First-principles data

Mg3SSe2 (P3m1), (11-20) surface, 8.3 Å film
functional: DFT-LDA
ionization energy: 6.4 eV

WMoSO3, sheet
functional: revPBE
remark: doubtful
electron affinity: 4.0 eV

indium(III) antimonide-I
functional: r2SCAN meta-GGA
volume: 35 Å³/atom
measured: volume 33.98 Å³/atom (diffraction)

C<sub>6</sub>Si<sub>5</sub>Sn (P3m1), B<sub>C</sub> (site 6 of 6), 1 in every 24 substituted
functional: SevenNet-0 (machine-learned potential)
substitution energy: 0.3 eV

Pd3Fe (Pmmn)
functional: MEAM (force field)
volume: 14 Å³/atom

sodium metaantimonite (NaSbO<sub>2</sub>) (C2/c), (110) slab, 9.2 Å slab
functional: DFT (PBEsol)
surface energy: 0.3 J/m2

O<sub>6</sub>Sr<sub>2</sub>TiZr (Fm-3m)
functional: LDA+U
bulk modulus: 187 GPa

Ge<sub>2</sub>Si<sub>4</sub>Ta<sub>3</sub> (C2), Ge<sub>Ta</sub>[0] (10-fold site), 27-atom supercell
functional: DFT (PBE)
mean outward shift of the defect site's first shell of neighbours: 0.045 Å
largest shift of a host atom: 0.170 Å

S<sub>2</sub>SeTeZr<sub>2</sub>, two-dimensional crystal
functional: DFT (PBEsol)
work function: 5.0 eV

CoGe<sub>6</sub>NiRu (110) (Imm2), 6.6 Å slab
functional: DFT (PBEsol)
surface energy: 0.9 J/m2

CoHfNiSi<sub>2</sub> (100) (I-4m2), 7.5 Å slab
functional: vdW-DF-cx
density of states within about 0.2 eV of the Fermi level: 0.788 states/eV per atom

In3Ga2Te3Se2 (C2/m), Br substituting for Se, 25% Br
functional: DFT (PBE)
lattice constant a: 13.57 Å
lattice constant b: 6.050 Å
lattice constant c: 9.597 Å
mean distance from the doped site to its 6 nearest neighbours: 3.192 Å
change in volume per atom: 3.193 %

silicon dioxide (SiO<sub>2</sub>) (P2<sub>1</sub>), Sb<sub>Si</sub> (site 2 of 2), 1 in every 12 substituted
functional: DFT (PBEsol)
remark: doubtful
substitution energy: 6.2 eV

wurtzite aluminium phosphide (10-10), 6.7 Å slab
functional: DFT (PBE)
electron affinity: 3.9 eV

Pd<sub>2</sub>ScSn<sub>2</sub>Ta (R3m)
functional: DFT (PBE)
remark: doubtful
hole mass (harmonic mean over directions): 0.803 m_e

MgGeO3 (C2/m)
functional: DFT-LDA
remark: doubtful: it includes the strain energy of another functional's geometry
formation energy: -2.3 eV/atom
measured: MgGeO3 (phase not stated): formation enthalpy -1208.3 kJ/mol, or -2.5046 eV/atom (298 K)

LiNbS<sub>3</sub> (11-20) (R-3), 9.2 Å slab
functional: DFT-LDA
ionization energy: 6.4 eV

CuPt-ordered GaAs<sub>0.5</sub>Sb<sub>0.5</sub> (11-20), 8.3 Å slab
functional: DFT (PBEsol)
electron affinity: 4.0 eV

chalcopyrite BeSnAs2 (I-42d), (110) surface, 7.9 Å film
functional: RPBE
computed smallest direct gap: 1.017 eV

ordered Sn<sub>0.5</sub>Si<sub>0.5</sub>C (I-42d)
functional: PET-OMat-S (machine-learned potential)
elastic constant C44: 159.1 GPa
Poisson's ratio (Hill average): 0.197
Vickers hardness (empirical estimate): 18.45 GPa
longitudinal speed of sound in a polycrystal: 7.739 km/s
transverse speed of sound in a polycrystal: 4.752 km/s
elastic Debye temperature: 662.3 K

Al3GaN4 (P3m1), Si substituting for Ga (site 1 of 2), 16.7% Si
functional: DFT (PBE)
lattice constant a: 3.151 Å
lattice constant c: 20.32 Å
mean distance from the doped site to its 4 nearest neighbours: 1.781 Å
change in volume per atom: 0.058 %

Bi<sub>4</sub>La<sub>3</sub>Pt<sub>3</sub> (I-43d), Pt<sub>Bi</sub>[0], 40-site supercell, all Δμ = 0 relative to the elemental phases
functional: PET-OMAD-S (machine-learned potential)
formation energy: 1.0 eV

Si<sub>4</sub>TaTi (010) (Amm2), 7.1 Å slab
functional: r2SCAN meta-GGA
mean distance to the nearest neighbour: 2.459 Å
distance between the film's outermost nuclei: 5.894 Å
shortest distance between two atoms: 2.331 Å

TlBi (F-43m), (110) surface, 4.8 Å film
functional: rVV10
computed smallest direct gap: 0.634 eV

monoclinic Y2ScIn3AlGaN8 (Cm)
functional: PET-OMAD-S (machine-learned potential)
bulk modulus: 178 GPa

C<sub>2</sub>Li<sub>4</sub>N<sub>3</sub>P (110) (Amm2), 4.0 Å slab
functional: DFT (PBE)
ionization energy: 4.9 eV

zinc-blende GaSb (F-43m)
functional: PET-OMat-S+D3(BJ) (machine-learned potential)
volume: 29 Å³/atom

Se<sub>3</sub>Te<sub>5</sub> (Pm-3m)
functional: PET-OMAD-S (machine-learned potential)
formation energy: 0.0 eV/atom

AlGa<sub>2</sub>P<sub>3</sub> (100) (I-4m2), 3.9 Å slab
functional: HSE06@PBE
ionization energy: 6.2 eV

Cu3N (Pm-3m), O substituting for N, 1 in 8
functional: r2SCAN meta-GGA
computed widest gap near the Fermi level: 0.325 eV
computed gap between filled and empty levels: 0.000 eV
measured: undoped Cu3N (Pm-3m): band gap 1.75 eV

bismuth(III) telluride (Bi<sub>2</sub>Te<sub>3</sub>) (R-3m), two-dimensional crystal, 2L
functional: r2SCAN+rVV10
electron affinity: 4.4 eV
measured: Bi2Te3 (R-3m): electron affinity 5.2 eV

PtSSe<sub>3</sub>Sn (P3m1), Cl<sub>Se</sub> (site 1 of 3), 1 in every 12 substituted
functional: PET-MAD-S 1.6 (machine-learned potential)
remark: doubtful: it includes the strain energy of another functional's geometry
substitution energy: 0.3 eV